Computed values

Formula & Symmetry & System & Functional & Remark & Result & experiment \\
\hline
B2 rubidium iodide & - & +2% (001) biaxial strain, out-of-plane dimension fixed & RPBE & without LO-TO splitting & highest optical phonon frequency at Γ 30 cm⁻¹ & RbI (Fm-3m): highest zone-centre phonon 76 cm⁻¹ (film, far-infrared transmission) \\
ordered Ga₀.₅Al₀.₅ & R3̄m, No. 166 & (0001) plane strained biaxially by -1% & PET-OMAD-S (machine-learned potential) & - & mean atomic volume 16.5 Å³ per atom & - \\
Hf3ZrN2 & Amm2 & -2% biaxial strain in the (001) plane & PBE & - & mean atomic volume 15.3 Å³ per atom & - \\
ordered K₀.₅Li₀.₅O₄I & R3̄m, No. 166 & pressurized to 5 GPa & HSE06@PBE & - & computed minimum direct band gap 3.911 eV & - \\
MnRhNiGe & F4̄3m, No. 216 & - & RPBE & - & electronic DOS in a window of about ±0.2 eV centered on the Fermi energy 0.839 states/eV per atom; mean magnitude of the group velocity on the Fermi surface 3.493 10⁵ m/s; spin polarization P close to the Fermi level -35.86 %; maximum spin magnetic moment on a single atom 3.793 μ_B & - \\
cubic barium fluoride & Fm3̄m, No. 225 & - & HSE06+SOC & - & computed minimum direct band gap 8.633 eV & smallest direct gap 11.0 eV (fluorite, single crystal, Γ15-Γ1 interband transition, above exciton peak, reflection spectra) \\
chromium(II) iodide & P2₁, No. 4 & (010) plane strained biaxially by +4.5% & r2SCAN+D3(BJ) & - & cell length a 4.085 Å; b lattice parameter 13.19 Å; cell parameter along the c axis 4.425 Å; density 4.787 g/cm^3; mean nearest-neighbour distance 2.774 Å; minimum first-shell coordination distance d_min of I 2.774 Å & unstrained CrI2 (phase not stated): density 5.196 g/cm³ \\
CuBiBr2I2 & P2/m & - & PBE+D3(BJ) & - & cell length a 6.485 Å; b lattice parameter 4.068 Å; cell parameter along the c axis 7.263 Å; density 5.952 g/cm^3; mean nearest-neighbour distance 2.842 Å; lattice angle β of the conventional cell 92.47 ° & - \\
Cu₂BiSb & P6̄m2, No. 187 & - & BLYP & - & mean atomic volume 22.8 Å³ per atom & - \\
hafnium disulfide & - & sheet & PBE & - & computed VBM–CBM gap 1.31 eV & - \\
MoNiAl₂ & Fm3̄m, No. 225 & - & PBEsol & - & mean atomic volume 13.3 Å³ per atom & - \\
SrAl₂ZrO₆ & I4̄2m, No. 121 & pressurized to 10 GPa & LDA & - & m_e* 1.20 m0 & - \\
ZnO & F-43m & - & PET-MAD-S 1.6+D3(BJ) (machine-learned potential) & - & mean atomic volume 11.7 Å³ per atom & ZnO (P63mc): volume 11.90 Å³/atom (298 K, diffraction) \\
ordered HfS₀.₅Se₁.₅ & P3m1, No. 156 & - & PBE+D3(BJ) & - & mean atomic volume 23.5 Å³ per atom & - \\
TaSi₅C₅Sn & P3, No. 143 & [112̄0] axis strained uniaxially by +3% & PBE & - & mean atomic volume 12.6 Å³ per atom & - \\
ZrSi₆C₇ & R3m, No. 160 & - & GFN1-xTB (tight binding) & - & hole eff. mass (directional harmonic avg.) 1.372 m0 & - \\
ZrTaCN & P4/mmm, No. 123 & [001] axis strained uniaxially by +1.6% & LDA & - & electronic DOS in a window of about ±0.2 eV centered on the Fermi energy 0.344 states/eV per atom; mean magnitude of the group velocity on the Fermi surface 8.353 10⁵ m/s & - \\
PbBi₂ZrO₆ & R32, No. 155 & - & MACE-MPA-0 (machine-learned potential) & - & E_form -1.70 eV/atom & - \\
Co₃Ni₂Si₁₀ & Immm, No. 71 & (001) plane strained biaxially by -1% & MACE-MPA-0 (machine-learned potential) & - & elastic strain energy 2.698 meV atom⁻¹; mean in-plane stress σ_∥ (positive = tensile) -3.366 GPa & - \\
HfSn₃O₈ & Cmmm, No. 65 & pressurized to 3 GPa & SCAN & - & m_e* 0.23 m0 & - \\
HfNbN2 & Cm & - & r2SCAN & - & E_form -1.61 eV/atom & - \\
CoPd2NiGe4 & Pm & - & optB88-vdW & doubtful: it includes the strain energy of another functional's geometry & E_form -0.17 eV/atom & - \\
ordered AlP₀.₇₅As₀.₂₅ & Cm, No. 8 & [010] axis strained uniaxially by -3.6% & r2SCAN & - & mean atomic volume 20.6 Å³ per atom & - \\
AlCu & P4/mmm, No. 123 & (110) plane strained biaxially by +2% & PBE & - & ε_⊥ (normal to the (110) plane) -1.120 % & - \\
CuBiS2 & I-42d & - & PBE & - & mean atomic volume 24.9 Å³ per atom & CuBiS2 (Pnma): volume 21.81 Å³/atom (diffraction) \\
Ga5AlN5P & Cm & +1% uniaxial strain along [010] & PBE & - & first-shell N bond distance (max.) 2.091 Å; strain averaged over the two transverse directions -0.241 % & - \\
VMn₂Hf & Fm3̄m, No. 225 & - & MACE-MPA-0 (machine-learned potential) & - & bulk modulus B_0 183 GPa & - \\
wurtzite Si₀.₅Ge₀.₅ & - & - & PBE+D2 & doubtful: it includes the strain energy of another functional's geometry & total energy with respect to the Cm structure 16.32 meV atom⁻¹ & - \\
W5Ge3Si7 & Fmm2 & - & PBE & - & mean atomic volume 14.2 Å³ per atom & - \\
lead metaniobate & R3, No. 146 & - & PBEsol & - & cell length a 10.47 Å; cell parameter along the c axis 11.49 Å; density 6.701 g/cm^3; mean nearest-neighbour distance 1.973 Å; minimum first-shell coordination distance d_min of Pb 2.303 Å; first-shell Pb bond distance (max.) 2.910 Å & PbNb2O6 (changbaiite, R3m): density 6.48 g/cm³ \\
LaIrP & I4₁md, No. 109 & (110) plane strained biaxially by -0.75% & PBEsol & - & mean atomic volume 19.9 Å³ per atom & - \\
Ta2TiC3 & P-3m1 & +3% uniaxial strain along [0001] & PBEsol & - & cell length a 3.093 Å; cell parameter along the c axis 7.824 Å; density 11.42 g/cm^3; mean nearest-neighbour distance 2.205 Å; minimum first-shell coordination distance d_min of C 2.194 Å; first-shell C bond distance (max.) 2.229 Å & - \\